According to HSE, rhombohedral Cd7S2Se2Te3 (space group R3m, rhombohedral) has a computed band gap of 0.85 eV.

At the HSE level, wurtzite ZnTe (space group P63mc, hexagonal) (+1.5% biaxial strain in the (10-10) plane) shows a computed band gap of 2.06 eV. In the lab, ZnTe (P63mc) shows a band gap of 2.3 eV (nanostructure, micro-photoluminescence of single nanowires at room temperature).

According to HSE, monoclinic ordered LaSn0.25Ge0.75 (space group Cm, monoclinic) has a computed band gap of 0.00 eV.

At the PBEsol+DMFT level, BaCaMo4O8 (space group Amm2) shows a computed band gap of 0.00 eV.

According to r²SCAN, cubic Cs2NaTlF6 (space group Fm-3m, cubic) has a computed band gap of 4.40 eV.

At the HISS+SOC level, rhombohedral In6AlAs6Sb (space group R3m, rhombohedral) (at 1 GPa) (remark: doubtful: the gap is so narrow that the bands may be crossed or inverted) shows a computed band gap of 0.12 eV.

At the HSE06+D3(BJ) level, rhombohedral Hf2TiSe6 (space group R-3, rhombohedral) shows a computed band gap of 0.44 eV.

According to GGA-PBEsol, hexagonal BAs (space group P63/mmc, hexagonal) has a computed band gap of 0.00 eV. In the lab, BAs (zincblende, F-43m) shows a band gap of 1.83 eV (single crystal, UV-Vis transmission).